Computed values

Crystal & Space group & System & experiment & Method & Remark & Calculated direct band gap [eV] \\
\hline
Ti₂Fe₃Sb₂(11-20) & R3m, #160 & 8.3 Å film & - & HSE06 & - & 0.456 \\
Sr₂SnO₂S₂(0 1 0) & C2/m, #12 & 9.5 Å film & - & HSE06 & - & 2.642 \\
CsAlSe₂(0 0 1) & C2/c, #15 & 11.1 Å film & - & HSEsol & - & 3.442 \\
Zn3SSeTe & Imm2 & (100) surface, 6.1 Å film & - & HSE06@PBE & - & 2.395 \\
K₂HgTe₂(0 1 0) & C2/m, #12 & 14.1 Å film & - & HISS & - & 2.770 \\
GaS & C2/m, #12 & atomically thin sheet, 3 layers & bulk GaS (P63/mmc): smallest direct gap 3.05 eV & rVV10 & - & 1.643 \\
Pb₂SeTe(1 0 0) & I4₁/amd, #141 & 12.6 Å film & bulk PbSe0.5Te0.5 (alloy, Fm-3m): band gap 0.3 eV (300 K, optical gap) & HSE06 & - & 1.405 \\
CdZn4Se4Te & Imm2 & (010) surface, 8.2 Å film & - & HSE06 & - & 1.934 \\
MgPb₃SnS₅(11-20) & R3m, #160 & 8.1 Å film & - & HSEsol & doubtful: the cells may differ in a second way, such as a distortion that only some of them made, so their differences needn't come from the stated change & 2.061 \\
La₂AsSb(11-20) & P6₃/mmc, #194 & 8.8 Å film & - & WC & - & 0.311 \\
Sc₂Te₃ & R-3, #148 & - & - & HISS & - & 1.483 \\
HgGeS & - & (11-20)-oriented film, about 9 Å thick, with Sn for the outermost Ge & - & r2SCAN & - & 1.151 \\
CdHg2Zn2Te5 & C2 & (100) surface, 5.0 Å film & - & HSE06 & - & 2.840 \\
PbS₂(0 0 1) & Pnnm, #58 & 10.9 Å film & - & GW (G₀W₀@r2SCAN) & - & 1.164 \\
Cd₃S₂Se(10-10) & P6₃mc, #186 & 7.3 Å film & - & HSE06 & - & 2.355 \\
CaCu₂S₂(11-20) & P-3m1, #164 & 3.8 Å film & - & HSE06 & - & 2.382 \\